Computed values

- thorium antimonide (ThSb2), (100)-oriented film, about 9 Å thick: GGA-PBEsol electronic density of states near the Fermi level (within about 0.2 eV) 0.681 states/eV per atom
- ReMoS2Te2 in Imm2, (1 1 0) face, 15.3 Å film: GGA-PBE electronic density of states near the Fermi level (within about 0.2 eV) 0.323 states/eV per atom
- CaGa in Cmcm, (100) surface, 3.9 Å film: vdW-DF-cx electronic density of states near the Fermi level (within about 0.2 eV) 0.451 states/eV per atom
- indium aluminum phosphide (In2AlP3) in P-3m1, (10-10) face, 9.8 Å film: GGA-PBEsol electronic density of states near the Fermi level (within about 0.2 eV) 0.278 states/eV per atom
- Nb-W-Mo compound Nb2WMo2 in C2/m, (1 0 0) face, 13.0 Å film: revPBE electronic density of states near the Fermi level (within about 0.2 eV) 0.656 states/eV per atom
- NbW2SiGe5 in Cm, (010) surface, 9.3 Å film: GGA-PBEsol electronic density of states near the Fermi level (within about 0.2 eV) 0.700 states/eV per atom
- hafnium tantalum niobium carbide (HfTaNbC3) in Imm2, (0 1 0) face, 4.5 Å film: r²SCAN electronic density of states near the Fermi level (within about 0.2 eV) 0.374 states/eV per atom
- titanium molybdenum nitride (TiMoN2) in P-6m2, (11-20) face, 3.5 Å film: RPBE electronic density of states near the Fermi level (within about 0.2 eV) 0.649 states/eV per atom
- Ru-Ni-Al compound RuNiAl2 in P4/mmm: GGA-PBE electronic density of states near the Fermi level (within about 0.2 eV) 0.359 states/eV per atom, mean magnitude of the group velocity on the Fermi surface 5.221 10⁵ m/s
- NiFe in R-3m: GGA-PBE electronic density of states near the Fermi level (within about 0.2 eV) 0.900 states/eV per atom, mean magnitude of the group velocity on the Fermi surface 3.486 10⁵ m/s, spin polarisation near the Fermi level -62.73 %, max. atomic spin moment ms 2.618 Bohr magnetons [lab value: NiFe (alloy, Fm-3m): ordered moment = 2.6 μB (for Fe, neutron diffuse scattering)]
- In2PSb, (11-20) film, about 8 Å thick (on the ordered crystal's own axes), with As for the outermost P: GGA-PBE (remark: doubtful) electronic density of states near the Fermi level (within about 0.2 eV) 0.448 states/eV per atom
- titanium molybdenum carbide (TiMoC) in P3m1, (11-20) face, 7.5 Å film: GGA-PBEsol electronic density of states near the Fermi level (within about 0.2 eV) 0.762 states/eV per atom
- Li-Al compound Li9Al4 in P-1, (1 1 0) face, 4.3 Å film: GGA-PBEsol electronic density of states near the Fermi level (within about 0.2 eV) 0.442 states/eV per atom
- Th-Ni compound ThNi, (100)-oriented film, about 14 Å thick, with Zr for the outermost Th: r²SCAN electronic density of states near the Fermi level (within about 0.2 eV) 0.933 states/eV per atom
- hafnium zirconium titanium nitride (HfZrTiN3) in Imm2: GGA-PBE electronic density of states near the Fermi level (within about 0.2 eV) 0.376 states/eV per atom
- pyrite-type SiP2 in Pa-3, (001) surface, 5.7 Å film: GGA-PBEsol electronic density of states near the Fermi level (within about 0.2 eV) 0.108 states/eV per atom
- Se in Pbam, (1 1 0) face, 10.9 Å film: LDA (remark: doubtful) electronic density of states near the Fermi level (within about 0.2 eV) 0.425 states/eV per atom
- calcium copper oxide (Ca2CuO3), (001)-oriented film, about 12 Å thick, with Mg for the outermost Ca: PBE+D3(BJ) (remark: doubtful) electronic density of states near the Fermi level (within about 0.2 eV) 0.112 states/eV per atom
- tungsten ruthenium oxide (WRuO4) in Cmmm, (1 0 0) face, 10.1 Å film: GGA-PBEsol electronic density of states near the Fermi level (within about 0.2 eV) 0.613 states/eV per atom
- Au3CuSn4 in C2/m, (100) surface, 10.8 Å film: GGA-PBEsol electronic density of states near the Fermi level (within about 0.2 eV) 0.483 states/eV per atom
- ruthenium nickel nitride (RuNi3N) in C2/m, (0 1 0) face, 8.9 Å film: r²SCAN+rVV10 electronic density of states near the Fermi level (within about 0.2 eV) 0.882 states/eV per atom
- Ta-Mo compound TaMo4 in Fmmm, (0 1 0) face, 9.1 Å film: LDA electronic density of states near the Fermi level (within about 0.2 eV) 0.876 states/eV per atom
- Ag-Pb compound AgPb in Pm-3m, (1 1 0) face, 15.5 Å film: r²SCAN electronic density of states near the Fermi level (within about 0.2 eV) 0.450 states/eV per atom
- indium antimonide (InSb) in Pmmn: PW91 electronic density of states near the Fermi level (within about 0.2 eV) 0.392 states/eV per atom, mean magnitude of the group velocity on the Fermi surface 11.78 10⁵ m/s